Simulation summary

At the r2SCANh level, perovskite KTaO₃ (remark: the highest of several) shows an ωLO(Γ) of 812 cm^-1.

According to PBE+D3, benitoite-type BaTiSi₃O₉ has a rigidity modulus μ of the isotropic aggregate of 56.8 GPa, an E_iso of 146 GPa, a ν_iso of 0.285, a c11 of 182 GPa, a c12 of 65.4 GPa and a c13 of 79.4 GPa.

At the SCAN level, covellite CuS shows an atomic volume of 16.7 A^3/atom. Experimentally, it has a volume of 16.97 Å³/atom (diffraction).

According to r2SCANh, orthorhombic Li₂Mo₂O₅(SeO₃)₂ (Pmn2₁) (geometry optimized with r2SCAN) has a calculated lowest direct bandgap of 3.50 eV.

At the B3LYP level, cubic BAs (F-43m) shows a zone-centre transverse optical phonon frequency of 695 cm^-1. In the lab, it shows a zone-centre TO phonon of 695 cm⁻¹ (zinc blende, Raman scattering).

At the B3LYP level, hexagonal Hf₅Sn₃ (P6₃/mcm) shows an atomic volume of 22.5 A^3/atom. As measured, it has a volume of 22.19 Å³/atom (diffraction).

According to HSE06 hybrid DFT, Sr2CuO2Br2 (I4/mmm) (on the r2SCAN structure) (remark: on the structure from r²SCAN, of the electrons alone, at long wavelengths) has a refractive index n of 1.95 and a double refraction of 0.145.

According to r2SCAN+rVV10, A15 Ti3Ir (Pm-3n) has a net magnetic moment μ of 0.09 μB/atom.

At the HSEsol level, Na2WO4 (Fd-3m) shows a total (electronic + ionic) dielectric constant of 5.9. In experiments on it, the static permittivity is 5.7 (ceramic, microwave frequency, cold sintered, optimised sintering and heat treatment).

According to HSE06 hybrid DFT, antimonselite (Sb₂Se₃) has an atomic volume of 29.2 A^3/atom. In experiments on it, the volume is 26.92 Å³/atom (diffraction).

At the PBE0 level, tetragonal EuVO₄ (I4₁/amd) shows a calculated lowest direct bandgap of 4.25 eV.

According to PBE+D3, orthorhombic perovskite SmScO₃ has a unit-cell parameter a of 5.773 Å, a lattice constant b of 7.966 Å and a cell parameter along the c axis of 5.511 Å. When it is measured, a = 5.759, b = 7.963, c = 5.528 Å (orthorhombic perovskite, Pnma setting, powder X-ray diffraction, on the paper's own axes).

According to HSE06 hybrid DFT, orthorhombic CsErZnTe₃ (Cmcm) (structure from r2SCAN with the rVV10 vdW correction) (remark: 4f levels left out) has a calculated lowest direct bandgap of 2.10 eV. In experiments on CsErZnTe3 (Cmcm), the band gap is 2.12 eV (orthorhombic, approximate).

According to r2SCAN+rVV10, chalcopyrite AgInSe2 (I-42d) has a unit-cell parameter a of 6.124 Å and a cell parameter along the c axis of 11.774 Å. When it is measured, a = 6.09 Å (chalcopyrite, 300 K).

According to r2SCAN meta-GGA, ZnAl2O4 spinel (Fd-3m) has an atomic volume of 9.4 A^3/atom. In experiments on it, the volume is 9.44 Å³/atom (diffraction).

According to optB88-vdW, o-LuFeO₃ has an atomic volume of 11.0 A^3/atom. Experiment gives LuFeO3 (Pnma) a volume of 10.94 Å³/atom (diffraction).

At the RPBE level, FeAl2O4 (Fd-3m) (remark: in its own antiferromagnetic order) shows a net magnetic moment μ of 0.00 μB/atom.

At the HSE06 hybrid DFT level, hexagonal Ti₅Si₃ (P6₃/mcm) shows a net magnetic moment μ of 0.06 μB/atom.

According to GGA-PBEsol, C15 NbCr₂ (Fd3̄m) has a net magnetic moment μ of 0.00 μB/atom.

According to r2SCAN meta-GGA, zinc-blende BeS (F-43m) has a formation energy per atom of -1.23 eV/atom. Measurements on it find a formation enthalpy of -56 kcal/mol (zincblende, 298.15 K, solution calorimetry).

According to revPBE+D3, orthorhombic Bi₂ZnB₂O₇ (Pba2) has an atomic volume of 12.3 A^3/atom. When it is measured, the volume is 12.13 Å³/atom (293 K, diffraction).

At the B3LYP level, rock-salt SnTe (Fm3̄m) shows a rigidity modulus μ of the isotropic aggregate of 26.4 GPa, an E_iso of 63.8 GPa, a ν_iso of 0.210, a c11 of 96.5 GPa, a c12 of 6.7 GPa and a c13 of 6.7 GPa. When it is measured, the shear modulus is 20.8 GPa (isotropic average of measured elastic constants), the Young's modulus is 51.2 GPa (ultrasonic pulse echo), the Poisson's ratio is 0.3 (ultrasonic pulse echo), the C11 is 109.3 GPa (298 K) and the C12 is 2.1 GPa (cubic, 293 K).

At the AM05 level, hexagonal Sc₅Si₃ (P6₃/mcm) shows a unit-cell parameter a of 7.828 Å and a cell parameter along the c axis of 5.742 Å. Experimentally, it has a = 7.861, c = 5.812 Å (Mn5Si3 type).

According to AFQMC, rock-salt CaSe (Fm-3m) (on the r2SCAN+rVV10 structure) (remark: in a supercell of 8 atoms, carried to the infinite crystal by the RPA) has an atomic volume of 26.0 A^3/atom.

According to DFT-LDA, PrRu4P12 (Im-3) has a formation energy per atom of -0.77 eV/atom.

According to r2SCAN meta-GGA, hexagonal La₅Ge₃ (P6₃/mcm) has a spin moment at the La site of 0.14 Bohr magnetons.

At the r2SCAN meta-GGA level, cubic Be₂C (Fm3̄m) shows a formation energy per atom of -0.28 eV/atom. When it is measured, the formation enthalpy is -28 kcal/mol (cubic).

At the vdW-DF3-opt2 level, greenockite (CdS) shows a unit-cell parameter a of 4.152 Å and a cell parameter along the c axis of 6.767 Å. As measured, it has a = 4.16, c = 6.756 Å (wurtzite).

According to vdW-DF-cx, CrP4 (C2/c) has a sound velocity, longitudinal of 8.35 km s⁻¹, a transverse sound velocity of 5.18 km s⁻¹ and a θ_Debye of 684 K.

At the r2SCAN meta-GGA level, half-Heusler TiPtSn shows a cohesive energy of 5.45 eV/atom.

According to r2SCAN meta-GGA, marcasite FeTe2 (Pnnm) has an atomic volume of 21.2 A^3/atom. When FeTe2 (Pnnm) is measured, the volume is 21.44 Å³/atom (diffraction).

At the r2SCAN, harmonic level, 9R-BaRuO₃ (remark: the same as without the splitting, since it is a metal in r²SCAN) shows a highest Γ phonon frequency (with NAC) of 640 cm^-1.